First-principles data

Formula  Space group  Method  Remark  Result  observed
V<sub>5</sub>Si<sub>3</sub> (pentavanadium trisilicide)  I4/mcm, tetragonal  PBEsol  -  lattice constant a 9.308 Å; c 4.678 Å  a = 9.41, c = 4.747 Å (W5Si3 type)
rock-salt YbS  Fm-3m  r2SCANh  -  lattice constant a 5.629 Å  a = 5.677 Å
SrSn2Se4  Fdd2  PBE0  it relaxed far from the starting structure  lattice constant a 21.380 Å; unit-cell edge length b 21.241 Å; c 15.507 Å  a = 21.892, b = 21.893, c = 13.547 Å (293 K, diffraction, on the paper's own axes)
ZnTe (zinc telluride)  F-43m, cubic  r2SCAN+rVV10  -  lattice constant a 6.082 Å  a = 6.09 Å (zincblende, 300 K)
Sn<sub>7</sub>Ru<sub>3</sub>  Im-3m, cubic  revPBE  -  lattice constant a 9.521 Å  a = 9.35 Å (D8f)
K2Si2O5  Cc  MS2  -  lattice constant a 16.482 Å; unit-cell edge length b 11.251 Å; c 9.964 Å; lattice parameter β 116.29 deg  -
alunite (KAl<sub>3</sub>S<sub>2</sub>O<sub>14</sub>H<sub>6</sub>)  -  revPBE+D3  -  lattice constant a 7.028 Å; c 17.173 Å  a = 6.96, c = 17.35 Å (alunite)
YSAG (yttrium scandium aluminum garnet)  -  revPBE+D3  -  lattice constant a 12.337 Å  a = 12.271 Å (garnet)